Calculated properties

1. B3 MgTe, (110) surface plane, t$_{film}$ = 6.9 Å: DFT (PBE) calculated band gap 2.3 eV; vs measured: bulk MgTe (F-43m): band gap = 3.6 eV
2. MgCdZnO$_{3}$ (space group P3m1), (11$\bar{2}$0) surface plane, t$_{film}$ = 10.1 Å: vdW-DF-C09 calculated band gap 1.1 eV
3. MoSeTe (space group Pnma), sheet, 1 layer: r²SCAN+D3(BJ) calculated band gap 1.4 eV
4. InGaS$_{3}$ (space group R3c): optB88-vdW calculated band gap 0.3 eV; vs measured: InGaS3 (P61): band gap = 2.73 eV (imaging spectroscopic ellipsometry)
5. VSSe (space group P6$_{3}$mc), atomically thin sheet, number of layers: 2: MS2 calculated band gap 0.0 eV
6. antiferrodistortive SrTiO$_{3}$, (100) surface plane, t$_{film}$ = 8.2 Å: DFT (PBE) calculated band gap 2.5 eV; vs measured: bulk SrTiO3 (perovskite, I4/mcm): band gap = 3.26 eV (single crystal, 3 K, optical absorption)
7. brookite TiO2 (space group Pbca), (010) surface, 9.2 Å film: HSE06 hybrid DFT calculated band gap 4.1 eV; vs measured: bulk TiO2 (brookite, Pbca): band gap = 3.2 eV (direct)
8. Na$_{2}$CO$_{3}$ (space group C2/m): HSE06@PBE calculated band gap 5.9 eV
9. Al5InP6 (space group Cm), (010) surface, 17.6 Å film: r2SCAN meta-GGA calculated band gap 1.4 eV
10. ordered Sc$_{0.5}$Al$_{0.5}$N (space group C2/m): GW (G0W0 from PBE) calculated band gap 2.0 eV
11. LaBiAl2O6 (space group P42/mcm): HSE06 hybrid DFT calculated band gap 4.0 eV
12. BiSbSeTe2 (space group P2/m), sheet, 2 layers: WC calculated band gap 0.4 eV
13. ordered Ta$_{0.25}$Nb$_{0.75}$ (space group Fm$\bar{3}$m), (110) surface plane, t$_{film}$ = 4.6 Å: WC calculated band gap 0.0 eV
14. AlInN2 (space group P-4m2): DFT (PBE) calculated band gap 1.0 eV; vs measured: Al0.5In0.5N (alloy, wurtzite, P63mc): optical gap = 2.56 eV (film, sputtered on sapphire, degenerate n-type 10^20-10^21 cm-3, Burstein-Moss shifted)
15. orthorhombic TaNi$_{3}$, (100) surface plane, t$_{film}$ = 8.4 Å: DFT (PBEsol) calculated band gap 0.0 eV
16. HfTi$_{2}$Nb$_{2}$C$_{2}$N$_{3}$ (space group Imm2): DFT (PBE) calculated band gap 0.0 eV
17. Mo$_{3}$SeS$_{5}$, atomically thin sheet: HSE06@PBE calculated band gap 2.1 eV
18. In$_{2}$Ga$_{2}$P$_{3}$As (space group Pm): DFT-LDA calculated band gap 0.6 eV
19. matlockite PbFCl, (100) surface plane, t$_{film}$ = 6.1 Å: HSE06@PBE calculated band gap 4.3 eV; vs measured: bulk PbFCl (P4/nmm): optical gap = 4.59 eV (single crystal, transmission edge)
20. ordered SnS$_{0.5}$Se$_{0.5}$ (space group Pmn2$_{1}$), (100) surface plane, t$_{film}$ = 8.2 Å: HSE06 hybrid DFT calculated band gap 1.5 eV
21. GeSi5 (space group Imm2): SCAN calculated band gap 0.8 eV
22. LuScAu$_{2}$Sn$_{2}$ (space group P$\bar{4}$m2): r²SCAN+rVV10 calculated band gap 0.2 eV
23. Ruddlesden-Popper Ba$_{2}$SnO$_{4}$ (space group I4/mmm), (001) surface plane, t$_{film}$ = 6.6 Å: HSE06@PBE calculated band gap 3.7 eV
24. Cd$_{2}$SiO$_{4}$ (space group Imma): DFT (PBEsol) calculated band gap 0.6 eV
25. ThSb, (001)-oriented film, about 13 Å thick, with bismuth in place of the outermost antimony: rev-vdW-DF2 calculated band gap 0.0 eV
26. quartz-type GeO$_{2}$: DFT (PBE) calculated band gap 3.2 eV; vs measured: band gap = 6.6 eV (hexagonal, quartz type)
27. Mg4H2O5 (space group P-3m1): PBE+D3(BJ) calculated band gap 4.5 eV
28. HfCl$_{4}$ (space group P2/c): DFT-LDA calculated band gap 3.5 eV
29. InAs, (110)-oriented film, about 13 Å thick, with antimony in place of the outermost arsenic: LDA (VWN) calculated band gap 0.1 eV
30. HfZrSnGeO$_{8}$ (space group Pmmm): HSE06@PBE calculated band gap 3.1 eV
31. MoSi2-type Ti2Pd (space group I4/mmm): DFT (PBE) calculated band gap 0.0 eV
32. Re$_{3}$S$_{4}$Cl (space group P$\bar{1}$): HSE06@PBE calculated band gap 1.9 eV